Calculated properties

Formula; Symmetry; Case; experimental value; Functional; Remark; Result
cubic Sb2O3; Fd-3m, No. 227; biaxial ε_∥ = -0.5%, (001) plane; unstrained Sb2O3 (Pccn): band gap = 3.32 eV (powder, UV-Vis diffuse reflectance); LDA; -; calculated direct gap E_g,dir 3.356 eV
TlInGeCl3I3; R3m; -1% biaxial strain in the (0001) plane; -; rev-vdW-DF2; -; "ΔE vs. the undeformed cell 0.973 meV/atom; direction-averaged in-plane stress σ_ip (positive for tension) -0.367 GPa"
Ga4Al4P3As5; Pm; -1.6% uniaxial strain along [010]; -; GGA-PBEsol; -; "longest P bond length in the first coordination shell 2.387 Å; average Poisson strain 0.374 %"
LaFeO3; Pm-3m; -; LaFeO3 (orthorhombic perovskite, Pnma): saturation moment per atom = 0.0088 μB (single crystal, in a saturating field, weak ferromagnetic moment of canted antiferromagnet, bulk); PBE+rVV10L; -; net spin moment 0.53 μ_B/atom
Ti7Ru3Al4; P4mm; -; -; MACE-MPA-0 (machine-learned potential); -; incompressibility 131 GPa
cubic Hf3InN4; Pm-3m, No. 221; -; -; GGA-PBEsol; -; electronic density of states near the Fermi level (within about 0.2 eV) 0.265 states/eV per atom
half-Heusler NiZnSb; -; [111] axis strained by +1.5%, remaining dimensions unchanged; -; GGA-PBEsol; -; "average nearest-neighbor distance ⟨d_NN⟩ 2.541 Å; minimum first-shell distance around Ni 2.540 Å; longest Ni bond length in the first coordination shell 2.558 Å"
rhombohedral Bi; R-3m, No. 166; -; -; PBE+SOC; doubtful; electronic density of states near the Fermi level (within about 0.4 eV) 0.224 states/eV per atom
GaAl3N4; P-43m; -2% biaxial strain in the (001) plane; -; MACE-MPA-0 (machine-learned potential); -; volume 10.7 Å^3/atom
cubic SnZrO3; Pm-3m, No. 221; -; -; GGA-PBEsol; -; "isotropic Poisson ratio (VRH) 0.303; polycrystalline P-wave velocity 6.703 km s⁻¹; transverse wave speed c_T in a polycrystalline solid 3.561 km s⁻¹; θ_D from the mean sound velocity 490.5 K"
wurtzite ZnSe; P63mc; -; ZnSe (F-43m): shear modulus = 28.5 GPa (polycrystal), Young's modulus = 67.2 GPa (polycrystal, 298 K, chemical vapour deposited); GGA-PBEsol; -; "polycrystalline shear modulus in the Voigt-Reuss-Hill approximation 28.07 GPa; Young's modulus (Voigt–Reuss–Hill average) 73.56 GPa; C11 104.8 GPa; C12 49.72 GPa; C13 37.42 GPa"
TiHf2O6; C222; -; -; SevenNet-l3i5 (machine-learned potential); -; heat of formation -3.19 eV atom⁻¹
tetragonal Cu2GaAlTe4; I-4, No. 82; -; -; GGA-PBE; -; volume 28.9 Å^3/atom
cubic MnPtGa; F-43m, No. 216; -; MnPtGa (P63/mmc): volume = 15.08 Å³/atom (diffraction); PET-OMat-S (machine-learned potential); not the ground state; volume 17.7 Å^3/atom
tetragonal SrFeNO2; P4/mmm, No. 123; biaxial ε_∥ = +1%, (001) plane; -; GGA-PBE; -; net spin moment 0.42 μ_B/atom
tetragonal YGe2NbO8; I-4, No. 82; -1% [100] uniaxial strain; -; SevenNet-l3i5 (machine-learned potential); -; volume 11.0 Å^3/atom